rhombohedral BaNb$_{2}$V$_{2}$O$_{10}$ in R$\bar{3}$m
functional: r2SCAN
cell volume per atom: 15.9 Å^3/atom

SrNb2Se4 in Pmn21
functional: r²SCAN+rVV10
cell volume per atom: 23.7 Å^3/atom

trigonal ThCl$_{2}$ in P$\bar{3}$m1
functional: rev-vdW-DF2
cell volume per atom: 25.8 Å^3/atom

Ba2S3 in I41md
functional: r2SCAN
cell volume per atom: 29.2 Å^3/atom

FeIr8 in I4/mmm
functional: r2SCAN
cell volume per atom: 14.0 Å^3/atom

tetragonal KBaTaO$_{4}$ in I4mm
functional: r2SCAN
cell volume per atom: 15.6 Å^3/atom

rhombohedral Li$_{3}$Sn in R$\bar{3}$m
functional: r2SCAN
cell volume per atom: 17.9 Å^3/atom

monoclinic CeMoBO$_{6}$ in P2$_{1}$/c
functional: r²SCAN+U
cell volume per atom: 12.7 Å^3/atom
measured: volume = 12.64 Å³/atom (173 K, diffraction)

hexagonal LaRh$_{3}$Ga$_{2}$ in P6/mmm
functional: PBEsol
cell volume per atom: 17.1 Å^3/atom

orthorhombic Mo$_{2}$NiB$_{2}$
functional: r2SCAN
cell volume per atom: 10.2 Å^3/atom
measured: volume = 10.23 Å³/atom (diffraction)

AgInP2Se6 in R3
functional: rev-vdW-DF2
cell volume per atom: 24.4 Å^3/atom
measured: AgInP2Se6 (P-31c): volume = 24.26 Å³/atom (diffraction)

CsCuCd3S4 in P3m1
functional: r²SCAN+rVV10
cell volume per atom: 24.7 Å^3/atom